Calculated properties

Calculations on FeNi6 (Immm) with DFT-PBEsol yield a cell volume per atom of 10 Å³ per atom.

Calculations on Se substituting for S (2-fold site) in KAsS3 (P1) (1 in 18) with DFT-PBEsol yield a substitution energy E_sub of 0.2 eV.

With hybrid DFT (HSE06), we obtain for Nb substituting for Mn in MnCl2Br2 (P-1) (1 in 6) a calculated maximum bandgap in the neighbourhood of the Fermi energy of 1.066 eV, a calculated highest occupied to lowest unoccupied eigenvalue gap of 1.066 eV, a M_tot per cell of 16 μ_B and a largest atomic spin magnetic moment of 4.046 μ_B.

Calculations on a neutral C interstitial defect (C_i) in tetragonal Al3CuRu2 (#129) (pure-element reservoirs, 24-atom supercell) with DFT-PBEsol yield a ΔEf of 3.2 eV.

With DFT (r2SCAN), we obtain for F substituting for O (next to 1 Ga and 1 Ta) in Ca3Ga3Si2TaO14 (P321) (1 in 28) a lattice parameter a of 8.081 Å, a c-axis lattice parameter of 5.054 Å, a mean dopant-site bond length (CN = 2) of 2.095 Å and a per-atom volume change ΔV/V0 of 0.844 %.

With EAM (force field), we obtain for monoclinic CoCu6Ni3 (#5) an isotropic aggregate VS of 2.706 km/s and a Debye temperature from elastic constants of 398.3 K.

With DFT-PBEsol, we obtain for the (010) surface of CoNi5Zn6 (Cmmm) (11.6 Å film) an electronic DOS in a window of about ±0.2 eV centered on the Fermi energy of 0.535 states/eV per atom.

Calculations on rhombohedral Ni3Se2(0001) (#155) (t_film = 14.2 Å) with DFT-PBEsol yield a calculated band gap of 0.0 eV.

With DFT (LDA), we obtain for hexagonal Ga2Hf6Pd (#189) an electronic DOS in a window of about ±0.2 eV centered on the Fermi energy of 0.965 states/eV per atom.

Calculations on the (001) surface of ScRhAs (Pnma) (15.0 Å film) with vdW-DF-C09 (remark: doubtful: it includes the strain energy of another functional's geometry) yield a surface energy γ of 2.1 J/m2.

Measurements on unstrained CuGaTe2 (chalcopyrite, I-42d) find a = 6.013, c = 11.93 Å (298 K). With DFT-PBEsol, we obtain for chalcopyrite CuGaTe2 (#122) (at a (001) biaxial strain of +2%) a lattice parameter a of 6.104 Å and a c-axis lattice parameter of 11.68 Å.

With DFT-PBEsol, we obtain for a Ru dopant on a Rh site (Ru_Rh) (next to 6 Co and 6 Rh) in hexagonal Co3Rh2 (#187) (x_Ru = 25%) a lattice parameter a of 2.588 Å, a c-axis lattice parameter of 20.31 Å, a mean dopant-site bond length (CN = 12) of 2.551 Å and a per-atom volume change ΔV/V0 of -0.710 %.

Calculations on CrCo5 (Amm2) with DFT-PBEsol (remark: doubtful) yield a lattice parameter a of 3.927 Å, a unit cell dimension b of 2.459 Å, a c-axis lattice parameter of 12.77 Å, a ρ of 9.334 g/cm³, an average nearest-neighbor distance ⟨dNN⟩ of 2.418 Å and a minimum nearest-neighbour distance of 2.412 Å.

With PBE0, we obtain for F substituting for C (site 1 of 3) in 6H-SiC (P63mc) (1 in 24) a calculated highest occupied to lowest unoccupied eigenvalue gap of 0.000 eV.

Calculations on tetragonal Ag3Al4Ba2Ga (#115) with PBEsol+SOC yield an electronic DOS in a window of about ±0.4 eV centered on the Fermi energy of 0.571 states/eV per atom.

Calculations on an ultrathin sheet of rhombohedral ordered Hf0.75Ti0.25S2 (#166) (1L) with HSE06+D3 yield an average nearest-neighbor distance ⟨dNN⟩ of 2.477 Å, a thickness excluding van der Waals radii of 2.909 Å and a lattice parameter a of 7.136 Å.

With hybrid DFT (HSE06), we obtain for tetragonal AgHg2S4Tl (#121) a formation energy from the elements of -0.2 eV per atom.

With DFT-PBEsol, we obtain for rhombohedral CrLa2O6Zn (#148) a largest atomic spin magnetic moment of 1.685 μ_B.

With r²SCAN+D4, we obtain for a neutral vacancy on the In sublattice (V_In) (site 5 of 6) in triclinic ordered In0.75Ga0.25P0.375As0.625 (#1) (pure-element reservoirs, 32-atom supercell) (remark: doubtful: it includes the strain energy of another functional's geometry) a ΔEf of 4.2 eV.

With DFT (r2SCAN), we obtain for monoclinic AuCoHf2(010) (#11) (t_film = 4.2 Å) a surface energy γ of 1.9 J/m2.

With DFT (r2SCAN), we obtain for a Zn dopant on an In site (Zn_In) in rhombohedral CoF6In (#148) (1/4 substitution) a M_tot per cell of 17 μ_B and a largest atomic spin magnetic moment of 3.317 μ_B.

Calculations on monoclinic AlSr (#12) with r²SCAN+D4 yield a calculated band gap of 0.0 eV.

With SOGGA, we obtain for a Cl dopant on a S site (Cl_S) in tetragonal S4Ti5 (#87) (1/12 substitution) (remark: doubtful: it includes the strain energy of another functional's geometry) a substitution energy E_sub of 1.2 eV.

As measured, AgAlS2 (P3m1) has a volume of 18.14 Å³/atom (diffraction). Calculations on orthorhombic AgAlS2 (#33) with hybrid DFT (HSE06) yield a cell volume per atom of 21 Å³ per atom.

With DFT (r2SCAN), we obtain for a vanadium dopant on a Pb site in cubic CaF6Pb (#225) (1/4 substitution) a lattice parameter a of 8.534 Å, a mean dopant-site bond length (CN = 6) of 1.866 Å and a per-atom volume change ΔV/V0 of -3.016 %.

Calculations on trigonal CGaHfTa (#164) with r²SCAN+SOC yield an electronic DOS in a window of about ±0.2 eV centered on the Fermi energy of 0.288 states/eV per atom.

With PET-OMat-S (machine-learned potential), we obtain for a neutral C vacancy (site 1 of 3) in Nb6C5N (P-31m) (36-atom cell, from the pure elements) a ΔEf of 0.5 eV.

With DFT-PBEsol, we obtain for tetragonal As2BaFeMn (#119) (remark: doubtful) an elastic tensor component C13 of 40.78 GPa, an elastic tensor component C33 of 84.00 GPa, an elastic tensor component C44 of 42.77 GPa, a largest atomic spin magnetic moment of 2.742 μ_B, a Poisson's ratio (Voigt–Reuss–Hill average) of 0.215 and a longitudinal wave velocity of the polycrystalline aggregate of 3.931 km/s.

With r²SCAN+rVV10, we obtain for Ba2FeTaO6 (Fm-3m) (remark: not the ground state) a largest atomic spin magnetic moment of 4.088 μ_B.

Calculations on a neutral O vacancy in RbO8 (P4/mmm) (36-atom cell, O-rich) with HSE06+D3(BJ) (remark: doubtful: it includes the strain energy of another functional's geometry) yield a ΔEf of 0.0 eV.

Calculations on tetragonal AuRuTa(110) (#107) (t_film = 9.3 Å) with HSEsol yield a calculated band gap of 0.0 eV.

Calculations on hexagonal Al2C2Ta (#194) with DFT-PBEsol (remark: doubtful: the average over energy may be far from the value at the Fermi level itself, and can even change the other way) yield an electronic DOS in a window of about ±0.4 eV centered on the Fermi energy of 0.231 states/eV per atom.